DFT results

Within HSE06, Cu2 Te1 Y2 (P-6m2) is found to have a density of states within about 0.2 eV of the Fermi level of 0.494 states/eV per atom. Within PBEsol+SOC, B2 cobalt monosilicide (-0.5% uniaxial strain parallel to [001]) is found to have a density of states within about 0.2 eV of the Fermi level of 0.895 states/eV per atom, a largest spin moment on one atom of 0.474 μB and a largest orbital moment on one atom, in size of 0.012 μB. Within r2SCAN+SOC, C1 Ge1 Si6 (R3m) is found to have a density of states within about 0.2 eV of the Fermi level of 0.037 states/eV per atom. Within SOGGA11, C2 P1 S1 V4 (P-6m2) is found to have a density of states within about 0.2 eV of the Fermi level of 0.650 states/eV per atom. Within GGA-PBEsol, Mg1 Pd1 Pt1 Zr1 (F-43m) is found to have a density of states within about 0.2 eV of the Fermi level of 0.621 states/eV per atom, a mean Fermi velocity of 5.398 10⁵ m/s, a shear modulus (Hill average) of 38.92 GPa, a Young's modulus (Hill average) of 107.5 GPa, an elastic constant C11 of 177.6 GPa and an elastic constant C12 of 136.9 GPa. Within HSE06, La2 Lu1 N1 Sn1 (P4/mmm) is found to have a density of states within about 0.2 eV of the Fermi level of 0.687 states/eV per atom. Within rMS-RPBEl, F6 Na1 Rb2 Zn1 (Fm-3m) (remark: doubtful: the average over energy may be far from the value at the Fermi level itself, and can even change the other way) is found to have a density of states within about 0.2 eV of the Fermi level of 0.913 states/eV per atom. Ba1 Ca1 Ir1 La2 (P4/mmm) was studied in optB88-vdW, where its density of states within about 0.2 eV of the Fermi level equals 0.906 states/eV per atom, its shear modulus (Hill average) equals 20.53 GPa, its Young's modulus (Hill average) equals 53.66 GPa, its elastic constant C11 equals 94.26 GPa, its elastic constant C12 equals 33.64 GPa and its elastic constant C13 equals 22.76 GPa. Within r²SCAN, Ca1 Cu1 La1 Pt1 (Amm2) is found to have a density of states within about 0.2 eV of the Fermi level of 0.681 states/eV per atom and a mean Fermi velocity of 3.842 10⁵ m/s. N2 Nb4 S1 Sn1 (P-6m2) (same cell size and shape as Nb$_{4}$B$_{2}$SnS) was studied in MS2, where its density of states within about 0.2 eV of the Fermi level equals 0.751 states/eV per atom. Within GGA-PBEsol, Ag1 Hf1 In1 Sn1 (Pmmm) is found to have a density of states within about 0.2 eV of the Fermi level of 0.408 states/eV per atom, a mean Fermi velocity of 6.507 10⁵ m/s, a shear modulus (Hill average) of 37.09 GPa, a Young's modulus (Hill average) of 99.17 GPa, a Drude plasma energy (mean over directions) of 5.673 eV and a resistivity times mean free path, ρλ (mean over directions) of 12.45 10⁻¹⁶ Ω m². Ga4 In1 Rh1 Y1 (P4/mmm) was studied in MS1, where its density of states within about 0.2 eV of the Fermi level equals 0.268 states/eV per atom. B2 RhY was studied in LDA (remark: doubtful), where its density of states within about 0.2 eV of the Fermi level equals 0.351 states/eV per atom and its mean Fermi velocity equals 3.752 10⁵ m/s. Within r2SCAN+SOC, Nb2 W5 (R-3m) (under biaxial strain of +0.5% in the (0001) plane) is found to have a density of states within about 0.2 eV of the Fermi level of 0.369 states/eV per atom, an energy relative to the unstrained cell of 1.064 meV/atom and a mean in-plane stress, positive in tension of 2.129 GPa. Y2Pt2Sn (Immm) was studied in HSE06, where its density of states within about 0.2 eV of the Fermi level equals 0.421 states/eV per atom. Within GGA-PBEsol, Ba1 Ca1 Cu1 La2 (P4/mmm) is found to have a density of states within about 0.2 eV of the Fermi level of 1.456 states/eV per atom, a shear modulus (Hill average) of 12.90 GPa, a Young's modulus (Hill average) of 33.45 GPa, an elastic constant C11 of 46.92 GPa, an elastic constant C12 of 28.15 GPa and an elastic constant C13 of 11.64 GPa. Within mTASK, Ta2Au (I4/mcm) is found to have a density of states within about 0.2 eV of the Fermi level of 0.604 states/eV per atom. Within HSE06, As1 Au5 Mg1 (P4/mmm) (same cell size and shape as MgPt$_{5}$As) (remark: doubtful) is found to have a density of states within about 0.2 eV of the Fermi level of 0.252 states/eV per atom. Within HSE06, Co1 Ir3 W2 (R-3m) (remark: not the ground state) is found to have a density of states within about 0.2 eV of the Fermi level of 0.611 states/eV per atom, a spin polarisation near the Fermi level of 0.59 % and a largest spin moment on one atom of 1.957 μB. Within TM, Cu1 Mg1 Ni1 Zn1 (F-43m) (under an applied pressure of 10 GPa) is found to have a density of states within about 0.2 eV of the Fermi level of 0.394 states/eV per atom and a mean Fermi velocity of 8.071 10⁵ m/s. Within r2SCAN+SOC, Al3 Nb2 W1 (R-3m) is found to have a density of states within about 0.2 eV of the Fermi level of 0.553 states/eV per atom. MnCo3 (Pm-3m) was studied in GGA-PBEsol, where its density of states within about 0.2 eV of the Fermi level equals 1.424 states/eV per atom, its mean Fermi velocity equals 2.751 10⁵ m/s, its spin polarisation near the Fermi level equals 35.32 % and its largest spin moment on one atom equals 2.159 μB. In experiments on Co0.75Mn0.25 (alloy, Fm-3m), the ordered moment is 0.6 μB (for Co, average moment). Within r²SCAN, Sc2Ru3Ga (Cmmm) (on the lattice of Sc2Ru3Sn) is found to have a density of states within about 0.2 eV of the Fermi level of 0.938 states/eV per atom, a Drude plasma energy (mean over directions) of 5.014 eV and a resistivity times mean free path, ρλ (mean over directions) of 9.229 10⁻¹⁶ Ω m². Within optB88-vdW, B2Al2N3As (Pmm2) is found to have a density of states within about 0.2 eV of the Fermi level of 0.168 states/eV per atom. Ir1 V3 Zr2 (R-3m) was studied in HSE06, where its density of states within about 0.2 eV of the Fermi level equals 0.286 states/eV per atom. Ag2 La1 (I4/mmm) was studied in HSE06, where its density of states within about 0.2 eV of the Fermi level equals 0.475 states/eV per atom and its mean Fermi velocity equals 6.218 10⁵ m/s. Pd1 Rh1 Y1 Zn1 (F-43m) was studied in optB88-vdW, where its density of states within about 0.2 eV of the Fermi level equals 0.518 states/eV per atom and its mean Fermi velocity equals 4.277 10⁵ m/s. Within LDA, Hf2WCu (P4/mmm) is found to have a density of states within about 0.2 eV of the Fermi level of 0.837 states/eV per atom and a mean Fermi velocity of 4.188 10⁵ m/s. Within HSE06, In2Au3Sb5 (R3m) is found to have a density of states within about 0.2 eV of the Fermi level of 0.446 states/eV per atom. AuAgSn (P4/nmm) was studied in r²SCAN, where its density of states within about 0.2 eV of the Fermi level equals 0.325 states/eV per atom, its Drude plasma energy (mean over directions) equals 7.632 eV, its Drude plasma energy (in the basal plane) equals 8.034 eV, its Drude plasma energy (along c) equals 6.757 eV, its resistivity times mean free path, ρλ (mean over directions) equals 10.18 10⁻¹⁶ Ω m² and its resistivity times mean free path, ρλ (in the basal plane) equals 9.215 10⁻¹⁶ Ω m². Within GGA-PBEsol, Al1 Ir1 Mo3 Nb3 (R3) (remark: doubtful: the average over energy may be far from the value at the Fermi level itself, and can even change the other way) is found to have a density of states within about 0.2 eV of the Fermi level of 1.146 states/eV per atom. Al1 S2 Sn1 (R-3m) was studied in HISS, where its density of states within about 0.2 eV of the Fermi level equals 0.137 states/eV per atom.